Compound  Space group  System  experiment  Method  Remark  Result
MgCdZnTe3  P3m1  -  -  HSE06  -  calculated widest gap near the Fermi level 1.929 eV; calculated gap between filled and empty levels 1.929 eV
wurtzite GaP  P6$_3$mc, hexagonal  (11$\bar{2}$0) surface plane, 3.8-Å-thick slab  GaP (F-43m): ionisation energy = 5.86 eV  PBEsol  -  ionization potential 5.80 eV
Ga2AlP2As  Cm  -  -  PBE0@PBE  -  calculated smallest direct gap 3.004 eV
RuNiSi4  -  (101) film, about 13 Å thick ({111} on the underlying cubic axes)  -  r2SCAN  -  density of states within about 0.2 eV of the Fermi level 0.299 states/eV per atom
In4Ga3AlN8  Cm  neutral Ga vacancy (site 3 of 3), 32-atom cell  -  PBEsol  -  mean outward shift of the defect site's first shell of neighbours 0.263 Å; largest shift of a host atom 0.337 Å
AlSc$_6$YN$_8$  Fm$\bar{3}$m, cubic  -  -  PBE  -  energy of mixing from Sc3AlN4 and YSc3N4 in the Pm-3m structure -23.27 meV/atom
Ga$_2$InPSb$_2$  P3m1, trigonal  neutral gallium antisite on the antimony site (next to 3 Ga and 1 In), 24 atoms/cell  -  PBE  -  mean outward shift of the defect site's first shell of neighbours -0.154 Å; largest shift of a host atom 0.252 Å
Ti  P6/mmm  (10-10) surface, 18.5 Å film  Ti (phase not stated): mean surface energy = 1.7 J/m² (high temperature, printed temperature unit doubtful)  PBEsol  doubtful: it includes the strain energy of another functional's geometry  surface energy 2.56 J/m²
WTl$_2$Cl$_6$  Fm$\bar{3}$m, cubic  (111) surface plane, 11.6-Å-thick slab  -  PBE  -  surface energy 0.04 J/m²
Ga$_2$TeSe  P3m1, trigonal  two-dimensional (2D) nanosheet, 1L  -  MACE-MPA-0+D3(BJ) (machine-learned potential)  -  cleavage energy 0.32 J/m²
CdO  Fm-3m  neutral Cd vacancy, 32-atom cell, O-rich  -  PBE  -  defect formation energy 1.65 eV
monoclinic AlGaIn₂SbAs₃  #8  -  -  HSE03  doubtful: it includes the strain energy of another functional's geometry  energy of mixing from In2GaAlSb4 and In2GaAlAs4 in the Cm structure 35.29 meV/atom
ilmenite TiMgO$_3$  -  phosphorus dopant on an oxygen site, 16.7% P-doped  -  PBEsol+U  -  net spin moment of the cell 1 μB; largest spin moment on one atom 0.343 μB
BiSb$_3$SSe$_5$  Cm, monoclinic  -  -  PBE+D3(BJ)  -  density 6.321 g/cm³; mean distance to the nearest neighbour 2.658 Å; lattice constant a 14.43 Å; lattice constant b 3.955 Å; lattice constant c 9.247 Å; β of the conventional cell 94.67 °
CuNiCo  Imm2, orthorhombic  (100) surface plane, 6.1-Å-thick slab  -  PBEsol  -  density of states within about 0.2 eV of the Fermi level 1.292 states/eV per atom; spin polarisation near the Fermi level -75.34 %; largest spin moment on one atom 1.853 μB
orthorhombic PbCsBr$_3$  -  (010) surface plane, 9.1-Å-thick slab  -  optB86b-vdW  -  electron affinity 2.83 eV
delta-HfN  -  (001) surface plane, 13.6-Å-thick slab  -  PBEsol  doubtful: it includes the strain energy of another functional's geometry  surface energy 1.76 J/m²
argutite (GeO$_2$)  -  (001) surface plane, 7.2-Å-thick slab  bulk GeO2 (rutile, P42/mnm): band gap = 4.68 eV (10 K, optical absorption)  HSE06@PBE  -  calculated band gap 2.32 eV
W$_4$S$_3$Se$_3$Te$_2$  P3m1, trigonal  chlorine dopant on a tellurium site (site 1 of 2), on 1 of 6 sublattice sites  -  r2SCANh  -  calculated widest gap near the Fermi level 0.528 eV; calculated gap between filled and empty levels 0.000 eV
CdHf  -  (110)-oriented film, roughly 9 Å in thickness, a {100} face of the cubic parent, outermost cadmium substituted with lithium  -  r2SCAN  -  calculated band gap 0.00 eV
rutile VO$_2$  P4$_2$/mnm, tetragonal  (100) surface plane, 11.3-Å-thick slab  -  RPBE  -  density of states within about 0.2 eV of the Fermi level 0.424 states/eV per atom; spin polarisation near the Fermi level 99.22 %; largest spin moment on one atom 1.276 μB
3R-TaS$_2$  -  two-dimensional (2D) nanosheet, number of layers: 3  -  optB88-vdW  -  cleavage energy 0.46 J/m²
GaCuSeTe  Cc, monoclinic  (010) surface plane, 4.1-Å-thick slab  -  PBEsol  -  surface energy 0.35 J/m²
SnPbO$_3$  Cmcm, orthorhombic  (110) surface plane, 9.3-Å-thick slab  -  PET-OMat-S (machine-learned potential)  -  surface energy 0.67 J/m²
HgZn$_3$Mg$_4$Se$_2$Te$_6$  Cm, monoclinic  -  -  MACE-MPA-0 (machine-learned potential)  -  volume 31.3 Å³ per atom
ScPO4  I-4  Pb substituting for Sc, 1 in 4  undoped ScPO4 (I41/amd): band gap = 7.2 eV  PBE0  -  calculated widest gap near the Fermi level 4.541 eV; calculated gap between filled and empty levels 2.116 eV; net spin moment of the cell 1 μB; largest spin moment on one atom 0.134 μB
tolbachite (CuCl$_2$)  -  two-dimensional (2D) nanosheet, 1L  -  PBE0  -  net moment 0.33 μB per atom
rock salt PbSe  Fm$\bar{3}$m, cubic  (001) surface plane, 9.4-Å-thick slab  -  LDA  -  surface energy 0.36 J/m²
Cr$_2$Nb$_2$CN  P2$_1$/m, monoclinic  (010) surface plane, 4.6-Å-thick slab  -  r2SCAN+rVV10  doubtful  calculated band gap 0.00 eV
GaInCu$_2$Se$_4$  I$\bar{4}$, tetragonal  germanium dopant on a gallium site, on 1 of 4 sublattice sites  -  PBEsol  -  calculated gap between filled and empty levels 0.000 eV
Zn$_3$CdO$_4$  Cm, monoclinic  neutral vacant oxygen site (site 8 of 8), 32 atoms/cell  -  PBE  -  mean outward shift of the defect site's first shell of neighbours -0.157 Å; largest shift of a host atom 0.504 Å
AgYMg  P31m, trigonal  gold dopant on a silver site (9-fold site), on 1 of 9 sublattice sites  -  PBEsol  -  substitution energy -1.26 eV